Pb2MgN6Ge6O6 (R-3, No. 148)
functional: hybrid DFT (HSE06)
volume: 17.3 Å³/atom

YRh3P (I4mm, No. 107)
functional: DFT (r2SCAN)
volume: 16.3 Å³/atom

Ti3Ge (Cmcm, No. 63)
functional: DFT (r2SCAN)
volume: 16.0 Å³/atom

YLu2Au5 (Amm2, No. 38)
functional: DFT (r2SCAN)
volume: 21.4 Å³/atom

Hf2Co2In (P4/mbm, No. 127)
functional: DFT (r2SCAN)
volume: 16.4 Å³/atom

MgYCu (P-62m, No. 189)
functional: OFR2
volume: 20.7 Å³/atom

AgInTiS3 (Cmcm, No. 63)
functional: DFT (PBEsol)
volume: 20.8 Å³/atom

Mg2Ag3In (Cmmm, No. 65)
functional: PET-OMat-S (machine-learned potential)
volume: 19.1 Å³/atom

Ir2NiRu5Cu4 (Cm, No. 8)
functional: MACE-MPA-0 (machine-learned potential)
volume: 13.3 Å³/atom

Al2Te5 (C2/m, No. 12)
functional: PET-OMat-S+D3(BJ) (machine-learned potential)
volume: 31.2 Å³/atom

CuCr2Se4 (Fd-3m)
functional: DFT (PBEsol)
volume: 19.1 Å³/atom
measured: volume 19.72 Å³/atom (293 K, diffraction)

Mn2Ga (Fmmm, No. 69)
functional: SevenNet-l3i5 (machine-learned potential)
volume: 13.5 Å³/atom

WPd8 (I4/mmm, No. 139)
functional: PET-OMat-S (machine-learned potential)
volume: 15.2 Å³/atom

ordered HfS0.5Se1.5 (Pmn2_1, No. 31)
functional: PET-OMAD-S+D3(BJ) (machine-learned potential)
volume: 22.3 Å³/atom

Y2Si3 (C2/m, No. 12)
functional: DFT (PBEsol)
volume: 19.2 Å³/atom

ordered Ta0.25Nb0.75Co2 (Imm2, No. 44)
functional: MACE-MPA-0 (machine-learned potential)
volume: 12.8 Å³/atom

Zr2TiN (P6_3/mmc, No. 194)
functional: DFT (r2SCAN)
volume: 16.8 Å³/atom

W3Si4 (I4/mmm)
functional: PET-MAD-S 1.6 (machine-learned potential)
volume: 13.7 Å³/atom

LaCuIn2 (Cmcm, No. 63)
functional: DFT (r2SCAN)
volume: 23.6 Å³/atom

SrCaAg (I4mm, No. 107)
functional: DFT (r2SCAN)
volume: 34.1 Å³/atom

Mn3Si (trimanganese silicide) (Fm-3m, No. 225)
functional: DFT (PBEsol)
remark: doubtful
volume: 10.8 Å³/atom
measured: volume 11.71 Å³/atom (diffraction)

Al2BPAs2 (P3m1, No. 156)
functional: PET-OMat-S (machine-learned potential)
volume: 19.5 Å³/atom

Sr2NiPt3Ge4 (P-4m2, No. 115)
functional: MACE-MPA-0 (machine-learned potential)
volume: 19.6 Å³/atom

Mg5ZnGeO8 (Immm)
functional: rigid-ion Morse (force field)
volume: 10.1 Å³/atom